Crystal, Symmetry, Case, Method, Remark, Result, measured
NbMoS4, #187, -, rev-vdW-DF2, -, electronic density of states near the Fermi level (within about 0.2 eV) 0.432 states/eV per atom, -
PtCuIr, #216, -, r2SCAN+rVV10, -, electronic density of states near the Fermi level (within about 0.2 eV) 1.776 states/eV per atom; average Fermi velocity 2.474 10⁵ m/s, -
IrRhAl6, P-6m2, -, vdW-DF-cx, -, electronic density of states near the Fermi level (within about 0.2 eV) 0.272 states/eV per atom, -
CoNiTe2, P-3m1, -2% uniaxial strain along [0001], WC, -, electronic density of states near the Fermi level (within about 0.2 eV) 0.769 states/eV per atom; average Fermi velocity 3.442 10⁵ m/s, -
anti-rutile Ti2N, -, -, PBEsol, -, electronic density of states near the Fermi level (within about 0.2 eV) 0.475 states/eV per atom; VRH shear modulus G 127.0 GPa; E_Hill 319.4 GPa; elastic tensor component C11 323.1 GPa; elastic tensor component C12 207.1 GPa; elastic tensor component C13 114.7 GPa, -
half-Heusler LiInSn, F-43m, -, PBE+D3(BJ), doubtful, electronic density of states near the Fermi level (within about 0.2 eV) 0.063 states/eV per atom, -
theta-TaN, #187, +3% biaxial strain in the (0001) plane, LDA, -, electronic density of states near the Fermi level (within about 0.2 eV) 0.049 states/eV per atom; strain energy Es 47.30 meV per atom; avg. in-plane stress (+ = tension) 23.01 GPa, -
Sr2CdGeO5, Pmm2, on the lattice of Ba2CdGeO5, PBE, -, electronic density of states near the Fermi level (within about 0.2 eV) 0.144 states/eV per atom, -
Pd2Si, #194, at 3 GPa, PBEsol, -, electronic density of states near the Fermi level (within about 0.2 eV) 0.449 states/eV per atom, -
InAl3As4, #10, at 7.5 GPa, PBEsol, -, electronic density of states near the Fermi level (within about 0.2 eV) 0.255 states/eV per atom, -
Os, #194, +3% biaxial strain in the (11-20) plane, PBEsol, -, electronic density of states near the Fermi level (within about 0.2 eV) 0.644 states/eV per atom; average Fermi velocity 7.497 10⁵ m/s; strain energy Es 69.16 meV per atom; avg. in-plane stress (+ = tension) 25.06 GPa, -
Ag3Cu3Sn2, #25, "+2% biaxial strain in the (001) plane, other dimensions held", PBEsol, -, electronic density of states near the Fermi level (within about 0.2 eV) 0.265 states/eV per atom; avg. in-plane stress (+ = tension) 4.234 GPa, -
TiWC, #156, -, PBE, -, electronic density of states near the Fermi level (within about 0.2 eV) 0.318 states/eV per atom; average Fermi velocity 2.186 10⁵ m/s, -
Cd2SeTe, P-6m2, at 4.5 GPa, PBE, -, electronic density of states near the Fermi level (within about 0.2 eV) 0.151 states/eV per atom; average Fermi velocity 4.095 10⁵ m/s, -
alpha-Pt2Si, -, +1.6% biaxial strain in the (110) plane, RPBE, -, electronic density of states near the Fermi level (within about 0.2 eV) 0.256 states/eV per atom; average Fermi velocity 10.46 10⁵ m/s, -
AuAgSn, R3m, -, PBEsol, -, electronic density of states near the Fermi level (within about 0.2 eV) 0.333 states/eV per atom, -
Pt3Se4Te2, #12, -, LDA, -, electronic density of states near the Fermi level (within about 0.2 eV) 0.288 states/eV per atom, -
WNi2Al, #225, on the lattice of TiNi2Al, LDA, -, electronic density of states near the Fermi level (within about 0.2 eV) 0.639 states/eV per atom; average Fermi velocity 4.074 10⁵ m/s; largest on-site spin moment 0.000 μ_B, -
Cd3Zn, #221, -, PBE+SOC, -, electronic density of states near the Fermi level (within about 0.2 eV) 0.341 states/eV per atom, -
Y2TiAlO6, #123, -, RPBE, -, electronic density of states near the Fermi level (within about 0.2 eV) 0.315 states/eV per atom, -
PtSeS, #156, +3% biaxial strain in the (0001) plane, rSCAN, -, electronic density of states near the Fermi level (within about 0.2 eV) 0.138 states/eV per atom, -
PtPdNi2Ge4, #6, -1.2% biaxial strain in the (001) plane, PBE, -, electronic density of states near the Fermi level (within about 0.2 eV) 0.282 states/eV per atom, -
PtNi5, Pmmm, -, PBEsol, -, electronic density of states near the Fermi level (within about 0.2 eV) 1.663 states/eV per atom; spin polarization P close to the Fermi level -76.10 %; largest on-site spin moment 0.742 μ_B, -
Sn6PbSi3, #8, -3% uniaxial strain along [100], PBEsol, -, electronic density of states near the Fermi level (within about 0.2 eV) 0.050 states/eV per atom; strain energy Es 6.988 meV per atom; axial stress under uniaxial loading (tensile positive) -2.460 GPa, -
PdAu7, #65, "-3% uniaxial strain along [100], other dimensions held", WC, -, electronic density of states near the Fermi level (within about 0.2 eV) 0.304 states/eV per atom; axial stress under uniaxial loading (tensile positive) -7.064 GPa, -
B2 PdCu, #221, -, r2SCAN, doubtful, electronic density of states near the Fermi level (within about 0.2 eV) 0.582 states/eV per atom, -
TiTaN2, #187, at 4 GPa, LDA, -, electronic density of states near the Fermi level (within about 0.2 eV) 0.420 states/eV per atom; average Fermi velocity 4.017 10⁵ m/s, -
Si2GeSn, P3m1, -1.5% biaxial strain in the (0001) plane, LDA, -, electronic density of states near the Fermi level (within about 0.2 eV) 0.205 states/eV per atom; strain energy Es 4.586 meV per atom; avg. in-plane stress (+ = tension) -2.034 GPa, -
MgMnGe, #129, -0.75% uniaxial strain along [001], LAK, -, electronic density of states near the Fermi level (within about 0.2 eV) 0.414 states/eV per atom; spin polarization P close to the Fermi level 0.29 %; largest on-site spin moment 3.410 μ_B, "unstrained MgMnGe (P4/nmm): ordered moment 2.9 μB (powder, for Mn, 2 K, neutron diffraction)"
WC-type NbN, P-6m2, +2.25% shear strain between [0001] and [1-100], r2SCAN+rVV10, -, electronic density of states near the Fermi level (within about 0.2 eV) 0.085 states/eV per atom; strain energy Es 3.962 meV per atom; shear stress τ 5.116 GPa, -
TiMoRu3Co3, #99, -, BLYP, -, electronic density of states near the Fermi level (within about 0.2 eV) 1.154 states/eV per atom, -
La2CoO4, #139, +2% biaxial strain in the (001) plane, PBEsol, -, electronic density of states near the Fermi level (within about 0.2 eV) 0.415 states/eV per atom; spin polarization P close to the Fermi level -62.82 %; largest on-site spin moment 1.543 μ_B; avg. in-plane stress (+ = tension) 4.920 GPa, "unstrained La2CoO4 (phase not stated): ordered moment 2.9 μB (single crystal, for Co, same in both magnetic phases, not corrected for zero-point reduction, neutron diffraction)"